Simulation summary

formula	symmetry	method	result	observed
Fe2MnAl	F-43m	r2SCAN with spin–orbit coupling	total spin magnetisation (μ₀M_spin) 1.87 T	Fe2MnAl (Fm-3m): saturation moment per atom 0.395 μB (magnetization)
orthorhombic InAu$_{4}$GeSb$_{2}$	Fmmm	r²SCAN	abs(C$_{Q}$) for Ge 3.61 MHz; highest Ge NQR frequency 0.601 MHz; principal EFG component V$_{zz}$ at the Sb site 2.60 ×10²¹ V/m²; EFG asymmetry parameter η at the Sb site 0.18; abs(C$_{Q}$) for Sb 34.2 MHz; highest Sb NQR frequency 10.2 MHz	-
CaY2Ni4In2	C2/m	r²SCAN	unscreened free-electron (Drude) plasma energy 3.45 eV; unscreened plasma energy (minimum over polarisation directions) 2.67 eV; lowest volume plasmon energy E$_{p}$ 12.51 eV; −ε$_{1}$/ε$_{2}$ at 633 nm 0.22; solar absorptance at zero transmittance 40 %; T$_{lum}$ (film thickness 10 nm) 30 %	-
RbSb(PO4)2	P-3	HSE06	calculated smallest valence-to-conduction band separation at the same k-point 5.39 eV; calculated band gap in the presence of spin-orbit coupling 5.23 eV; calculated lowest direct energy gap with spin–orbit effects 5.39 eV	-
rhombohedral Al$_{7}$Ag$_{2}$La$_{2}$Sr	R$\bar{3}$m	r²SCAN	second-order elastic constant C$_{11}$ 132 GPa; second-order elastic constant C$_{12}$ 31.1 GPa; second-order elastic constant C$_{13}$ 46.6 GPa; second-order elastic constant C$_{33}$ 140 GPa; second-order elastic constant C$_{44}$ 50.0 GPa; second-order elastic constant C$_{14}$ -4.9 GPa	-
rhombohedral ULa$_{6}$O$_{12}$	R$\bar{3}$	r²SCAN	n-type DOS effective mass 24 m_e; CB effective density of states at 300 K 2.9e+21 cm⁻³; energy offset of the second conduction band from the first 0.69 eV; effective mass of a hole (m*$_{h}$) 5.9 m_e; hole density-of-states effective mass 19 m_e; effective density of states in the valence band at 300 K 2e+21 cm⁻³	-
Ag7CoF12	P-1	r2SCAN+U	4d-projected electron count per Ag site in the occupied bands 9.7; occupied Ag 4d band centre relative to the VBM -1.66 eV; 3d-projected electron count per Co site in the occupied bands 6.7; occupied Co 3d band centre relative to the VBM -5.60 eV; 2p-projected electron count per F site in the occupied bands 5.7; occupied F 2p band centre relative to the VBM -4.05 eV	-
monoclinic Ni$_{2}$LaCa$_{2}$	C2/c	r²SCAN	abs(C$_{Q}$) for La 45.6 MHz; highest La NQR frequency 9.77 MHz; principal EFG component V$_{zz}$ at the Ni site 3.78 ×10²¹ V/m²; EFG asymmetry parameter η at the Ni site 0.43; abs(C$_{Q}$) for Ni 14.8 MHz; highest Ni NQR frequency 7.62 MHz	-
monoclinic In$_{2}$ZnTe$_{2}$S$_{2}$	C2	r2SCAN+rVV10	formation energy per atom -0.60 eV per atom	-
tetragonal Ga$_{3}$Pt$_{12}$Cr	P4/mmm	r²SCAN	4p-projected electron count per Ga site in the occupied bands 2.1; occupied Ga 4p band centre relative to E$_{F}$ -5.03 eV	-
tetragonal SnAu$_{14}$Ag	P4/mmm	r²SCAN	ω$_{p}$ 6.76 eV; RMS Fermi velocity 10.3 ×10⁵ m/s; figure of merit ρ$_{0λ}$ 11.6 ×10⁻¹⁶ Ω m²; lowest plasma frequency ω$_{p}$ 6.74 eV; largest intraband plasma frequency 6.77 eV; ρλ product along the best axis 11.3 ×10⁻¹⁶ Ω m²	-
Tutton salt K$_{2}$Co(SeO$_{4}$)$_{2}$·6H$_{2}$O	-	r2SCAN+U shifted to the HSE06 gap	refractive index n (λ → ∞) 1.57; optical dielectric constant 2.45; real refractive index (589 nm) 1.58; static electronic birefringence 0.010; birefringence value (Δn) at λ = 589 nm 0.011; Abbe number 56	size of the birefringence 0.0222 (monoclinic Tutton's salt, single crystal, at 589 nm)
monoclinic BaSb$_{2}$As	C2/m	r2SCAN+rVV10	formation energy per atom -0.68 eV per atom	-
hexagonal ordered TaTe$_{1.5}$S$_{0.5}$	P$\bar{6}$m2	r2SCAN+rVV10	cell volume per atom 25.3 Å³ per atom	-
La4Mg3Sn	R-3m	r²SCAN	energy width ΔE of the hyperbolic window 0.00 eV; mean ε2 over 800–2500 nm (interband only, no Drude term) 33	-
Y2AgAu3	P-3m1	r²SCAN	average QTAIM atomic volume of Y 14.6 Å^3; average QTAIM atomic volume of Ag 19.7 Å^3; average QTAIM atomic volume of Au 26.2 Å^3	-
Cr(SH)S	Pnma	r²SCAN	average QTAIM atomic volume of Cr 9.9 Å^3; average QTAIM atomic volume of H 4.5 Å^3; average QTAIM atomic volume of S 23.1 Å^3	-
orthorhombic Ga$_{5}$Ni$_{2}$Ca	Immm	r²SCAN	3d-projected electron count per Ni site in the occupied bands 8.9; occupied Ni 3d band centre relative to E$_{F}$ -2.19 eV; 4s-projected electron count per Ga site in the occupied bands 1.1; occupied Ga 4s band centre relative to E$_{F}$ -6.53 eV; 4p-projected electron count per Ga site in the occupied bands 2.3; occupied Ga 4p band centre relative to E$_{F}$ -3.68 eV	-
Ca2ZnSi3	Fmmm	r²SCAN	3d-projected electron count per Zn site in the occupied bands 9.9; occupied Zn 3d band centre relative to E$_{F}$ -8.28 eV; 3p-projected electron count per Si site in the occupied bands 3.6; occupied Si 3p band centre relative to E$_{F}$ -3.61 eV	-
tetragonal LuAgRb$_{2}$F$_{6}$	I4/m	r2SCAN shifted to the HSE06 gap	lowest photon energy with direct absorption coefficient α$_{dir}$ ≥ 1 μm⁻¹ 6.02 eV; calculated energy difference ΔE (absorption onset minus band gap) 1.09 eV; lowest photon energy with direct absorption coefficient α$_{dir}$ ≥ 10 μm⁻¹ 7.96 eV; α at 589 nm (direct transitions only) 0.00 per μm; ideal solar cell efficiency η (thickness L = 0.5 μm, direct absorption) 0.0 %	-
orthorhombic ReUC$_{2}$	Pnma	r²SCAN	U-projected spin moment magnitude from a calculation with spin-orbit coupling 0.79 μB; net spin magnetic moment including spin–orbit interaction 0.97 μB per formula unit	-
monoclinic La$_{4}$BaSe$_{5}$	C2/m	r2SCAN+rVV10	reflectance (λ = 450 nm) 9 %; reflectance (λ = 550 nm) 22 %; reflectance (λ = 633 nm) 19 %; reflectance (λ = 650 nm) 21 %	-
rhombohedral HfScPSe	R3m	r²SCAN	mean ε2 over 800–2500 nm (interband only, no Drude term) 36	-
trigonal Pb$_{2}$BaCl$_{6}$	P$\bar{3}$1m	r2SCAN+rVV10 shifted to the HSE06 gap	refractive index for 589 nm light polarised normal to the c axis 1.92; refractive index n$_{c}$ at 589 nm 1.88	-
orthorhombic PdFr$_{2}$As$_{2}$	Cmcm	r2SCAN+rVV10	distance to the convex hull 0.0 meV atom⁻¹; D$_{calc}$ 6.73 g/cm^3; formation energy with SOC -0.608 eV per atom	-
orthorhombic Cu$_{3}$SrSi	Imma	r²SCAN	average QTAIM atomic volume of Sr 19.4 Å^3; average QTAIM atomic volume of Cu 16.9 Å^3; average QTAIM atomic volume of Si 20.0 Å^3	-
tetragonal PdNiYGe$_{2}$	I$\bar{4}$m2	r²SCAN	imaginary part of the interband dielectric function at 0.5 eV 48; imaginary part of the interband dielectric function at 0.75 eV 35; imaginary part of the interband dielectric function at 1 eV 22; imaginary part of the interband dielectric function at 1.25 eV 15; imaginary part of the interband dielectric function at 1.5 eV 11; imaginary part of the interband dielectric function at 2 eV 9.4	-
trigonal RhCoAsO$_{6}$	P$\bar{3}$1c	r2SCAN+U	cell volume per atom 10.2 Å³ per atom	-
Gd2CI	P63/mmc	r²SCAN	reflectance trough wavelength 670 nm; minimum reflectance of the dip 24 %	-
Ca8AuSb5	I-4	r2SCAN+rVV10	second-order elastic constant C$_{16}$ -0.5 GPa	-
tetragonal NpRb$_{2}$S$_{4}$	I4/mmm	r2SCAN+rVV10 shifted to the HSE06 gap	refractive index for 589 nm light polarised normal to the c axis 1.79; refractive index n$_{c}$ at 589 nm 2.64	-
rhombohedral Zn$_{9}$La$_{2}$Sr	R$\bar{3}$m	r²SCAN	optical absorption per unit volume of a small spherical particle in water between 400 and 700 nm 17 μm²/μm³; optical absorption per unit volume of a small spherical particle in water between 700 and 1350 nm 4.0 μm²/μm³	-